Computed values

Calculations on Mo2B3 [Imm2] with HSE06 yield a volume of 9.5 Å³/atom.
With r2SCAN, we obtain for Al2In4PSb5 [P3m1] (biaxial ε∥ = +3%, (0001) plane) a volume of 33.1 Å³/atom.
Calculations on zirconium monoboride [Cmcm] with PBEsol yield a volume of 13.2 Å³/atom.
With PBEsol, we obtain for AlBaGa2Zn [I-4m2] a volume of 21.4 Å³/atom.
With revTPSS, we obtain for ceria (CeO2) [Fm-3m] (-4.5% biaxial strain in the (110) plane) a volume of 12.8 Å³/atom. Measurements on unstrained CeO2 (Fm-3m) find a volume of 13.19 Å³/atom (295 K, diffraction).
With r2SCAN, we obtain for BeHg3Te4 [I-42m] a volume of 31.7 Å³/atom.
Calculations on hexagonal close-packed iridium (biaxial ε∥ = +2.4%, (11-20) plane) with optB88-vdW yield a volume of 15.2 Å³/atom. In experiments on unstrained Ir (Fm-3m), the volume is 14.15 Å³/atom (diffraction).
Calculations on Al3Mo2Pt2Ti [P4mm] with r2SCAN+SOC yield a volume of 15.1 Å³/atom.
With r2SCAN, we obtain for chalcopyrite zinc silicon nitride (biaxial ε∥ = +2.4%, (001) plane) a volume of 10.4 Å³/atom.
With PET-OMAD-S (machine-learned potential), we obtain for half-Heusler GeHfPt [F-43m] a volume of 19.0 Å³/atom.
With SevenNet-l3i5 (machine-learned potential), we obtain for CF2N2Sr2 [P-3m1] (under uniaxial strain of -0.5% in the [1-100] direction) a volume of 17.3 Å³/atom.
Calculations on hexagonal GePd2 [P-62m] with PET-OMat-S (machine-learned potential) yield a volume of 15.4 Å³/atom.
Calculations on Sc3Zr [P-6m2] with PBEsol yield a volume of 23.2 Å³/atom.
Calculations on Mg5SSeTe3 [R3m] (under uniaxial strain of +1.6% in the [0001] direction) with PBEsol+D3(BJ) yield a volume of 28.6 Å³/atom.
With PBEsol, we obtain for Al3Bi2GaP2 [R3m] (biaxial ε∥ = +0.75%, (0001) plane) a volume of 26.0 Å³/atom.
With LDA, we obtain for IrLu2Ni3 [R-3m] a volume of 14.4 Å³/atom.
With PET-OMAD-S+D3(BJ) (machine-learned potential), we obtain for AgTe2Y [P-3m1] a volume of 26.0 Å³/atom.
Calculations on Ge3Si7 [Imm2] (-0.5% uniaxial strain along [010]) with HSE06 yield a volume of 20.8 Å³/atom.
Calculations on AlRh2Zn [Fm-3m] (under uniaxial strain of +1% in the [001] direction) with HSE06 yield a volume of 13.2 Å³/atom.
Calculations on AuSi [Immm] with r2SCAN yield a volume of 18.3 Å³/atom.
With PET-MAD-S 1.6 (machine-learned potential), we obtain for RuZr2 [P-3m1] a volume of 18.9 Å³/atom.
Calculations on SnZr2 [P63/mmc] with r2SCAN+SOC yield a volume of 22.1 Å³/atom.
Calculations on palladium(II) selenide [P42/mmc] (under an applied pressure of 1.5 GPa) with LDA yield a volume of 20.5 Å³/atom. In the lab, PdSe (P42/mbc) at ambient pressure shows a volume of 19.50 Å³/atom (153 K, diffraction).
Calculations on AsPb4Sb3Sr2 [Cm] with MACE-MPA-0 (machine-learned potential) yield a volume of 35.7 Å³/atom.